Crystal; Space group; Case; Functional; Remark; Result; measured
AlGaSb2; Cm, #8; +3.6% uniaxial strain along [100], other dimensions held; HSE06@PBE; -; calculated minimum vertical band gap 0.966 eV; -
Ti3ZrO8; P1, #1; -1% biaxial strain in the (001) plane; DFT (PBE); -; calculated minimum vertical band gap 2.659 eV; -
Al3Ga2ScN6; Cm, #8; -; MACE-MPA-0 (machine-learned potential); -; ΔHf -1.17 eV per atom; -
TiZrHf2Si4; Pmm2, #25; -; PET-MAD-S 1.6 (machine-learned potential); -; average volume per atom 17.1 Å³ per atom; -
In2Pd3PCl; R3m, #160; at 7.5 GPa; DFT (PBEsol); -; volume strain εV -7.105 %; -
Sn3MgO4; P4mm, #99; at 1 GPa; rev-vdW-DF2; -; hole effective mass (harmonic mean over directions) 1.051 m_e; -
Sn5CdO6; Pm; on the lattice of Sn5ZnO6; PBE+D3(BJ); -; N(E) within ~0.4 eV of EF 0.098 states/eV per atom; -
MoSiC2; P6_3mc, #186; +2% uniaxial strain along [0001]; DFT (PBEsol); -; "a-axis length 3.073 Å; c 11.35 Å; volumetric mass density 5.297 g cm⁻³; average nearest-neighbor distance 1.937 Å; shortest C nearest-neighbour distance 1.872 Å; d_max from C to its first coordination shell 2.118 Å"; -
WN2; P-6m2, #187; -; DFT (PBE); -; average volume per atom 9.7 Å³ per atom; WN2 (R-3m): volume = 13.18 Å³/atom (diffraction)
CaZnO2; R-3m; -; DFT (PBE); -; hole effective mass (harmonic mean over directions) 0.830 m_e; -
SrIr2; Fd-3m; -; WC; doubtful: it includes the strain energy of another functional's geometry; ΔHf -0.22 eV per atom; -
Co2SiO4; Fd-3m, #227; +1% uniaxial strain along [001]; DFT (PBE); -; magnetization M 0.86 μ_B/atom; -
MoW3S8; P-6m2, #187; -1.5% biaxial strain in the (0001) plane; vdW-DF-cx; -; average volume per atom 17.2 Å³ per atom; -
Cs2SiP2; Ibam, #72; -0.5% uniaxial strain along [010]; HSE06@PBE; -; calculated minimum vertical band gap 2.362 eV; -
VNbC; P3m1, #156; +1.5% biaxial strain in the (11-20) plane; DFT (PBEsol); -; "a-axis length 3.026 Å; c 4.789 Å; volumetric mass density 6.899 g cm⁻³; average nearest-neighbor distance 2.076 Å; shortest C nearest-neighbour distance 2.029 Å; d_max from C to its first coordination shell 2.192 Å"; -
SnSiNSb; P3m1, #156; -; DFT-LDA; -; average volume per atom 24.1 Å³ per atom; -
NbTiO4; I-4m2, #119; -; r2SCAN meta-GGA; -; "N(E) within ~0.2 eV of EF 0.409 states/eV per atom; spin polarization near EF 78.77 %; max. atomic spin moment ms 0.404 μ_B; energy difference ΔE with respect to the Pmn21 phase 21.25 meV/atom"; -
TiZrSn2O6; Amm2, #38; -; SevenNet-l3i5 (machine-learned potential); without LO-TO splitting; top zone-centre optical mode 833 cm^-1; -
GeSn5N8; Pm, #6; -; PET-OMat-S (machine-learned potential); without LO-TO splitting; top zone-centre optical mode 777 cm^-1; -
MnAl3; Pm-3m; -; r2SCAN meta-GGA; doubtful; lowest q = 0 optical phonon frequency ν_opt (minus sign if imaginary) 211.9 cm^-1; -
ZnTiO2Cl2; Pmm2; -; MS2; -; calculated minimum vertical band gap 2.610 eV; -
LuYO3; R3c, #161; +1.5% uniaxial strain along [11-20], other dimensions held; PBE0; -; calculated minimum vertical band gap 6.664 eV; -
cubic perovskite TiCaO3; -; at 16 GPa; rigid-ion Morse (force field); -; average volume per atom 10.6 Å³ per atom; TiCaO3 (Pnma) at ambient pressure: volume = 11.18 Å³/atom (diffraction)
AlGaInP3; P6_3mc, #186; -; PET-OMat-S (machine-learned potential); -; lowest q = 0 optical phonon frequency ν_opt (minus sign if imaginary) 38.87 cm^-1; -